Calculated properties

formula & space group & case & theory & average volume per atom [A^3/atom] & observed \\
\hline
cubic perovskite barium titanium oxide & - & -1.6% isotropic strain within the (001) plane & DFT-PBEsol & 12.3 & unstrained BaTiO3 (Pm-3m): volume = 12.86 Å³/atom (diffraction) \\
Ag2CoAl3 & P4/mmm & - & DFT-PBEsol & 14.3 & - \\
Cd2SnSTeSe & Cmcm & - & DFT-r2SCAN & 25.1 & - \\
PbHg3Te4 & Cm & - & DFT-PBEsol & 37.4 & - \\